Poisson's ratio, by material and method

D022 TiAl3 (I4/mmm). Calculations give 0.171 with DFT (LDA), 0.172 with DFT-r2SCAN and 0.176 with DFT-PBEsol. Measurements give 0.18, 0.196 (ultrasonic pulse echo) and 0.16 (single crystal).

Nb2Be17 (R-3m). Calculations give 0.09 with DFT-r2SCAN. In the lab it is 0.121 (hR19).

UB4 (P4/mbm). Calculations give 0.12 with DFT-r2SCAN. In the lab it is 0.15 (polycrystal, resonant ultrasound spectroscopy).

hcp Ho (P63/mmc). Calculations give 0.244 with rVV10, 0.214 with DFT-r2SCAN and 0.253 with DFT (LDA). In the lab it is 0.231 (298 K) and 0.237 (hcp).

fluorite UO2. Calculations give 0.309 with DFT-PBE, 0.311 with DFT-r2SCAN and 0.308 with DFT (LDA). Measurements give 0.302 (ceramic, density 10.37 g/cm3), 0.32 and 0.31 (fluorite, polycrystal, 298 K).

theta-CuAl2 (I4/mcm). Calculations give 0.33 with DFT-r2SCAN, 0.324 with DFT-PBEsol and 0.326 with DFT (LDA). Measurements give 0.34 (4.2 K, ultrasonic pulse-echo).

bixbyite Tm2O3. Calculations give 0.3 with DFT-r2SCAN. Measurements give 0.292 (Mn2O3 type, polycrystal, 293 K, 96% dense, resonance).

cubic BaF2. Calculations give 0.332 with DFT (LDA), 0.318 with DFT-PBEsol and 0.316 with DFT-r2SCAN. In the lab it is 0.307 (298 K, Hill average of single-crystal elastic constants).

Nd2Zr2O7 (Fd-3m). Calculations give 0.27 with DFT-r2SCAN. Measurements give 0.271 (powder).

hcp Re (P63/mmc). Calculations give 0.295 with DFT (LDA), 0.29 with PBE0 and 0.294 with DFT-HSE06. Experiment gives 0.286 (hcp (A3)), 0.26 (hexagonal, polycrystal, derived from measured elastic moduli) and 0.293.

C15 TaV2 (Fd-3m). Calculations give 0.409 with DFT-PBE, 0.476 with DFT-HSE06 and 0.415 with DFT (LDA). Experiment gives 0.375 (300 K, resonant ultrasound spectroscopy).

coloradoite (HgTe). Calculations give 0.349 with DFT-PBEsol, 0.329 with DFT-HSE06 and 0.356 with DFT (LDA). Measurements give 0.35 (290 K, Hill average from single-crystal stiffnesses) and 0.344 (isotropic average of measured elastic constants).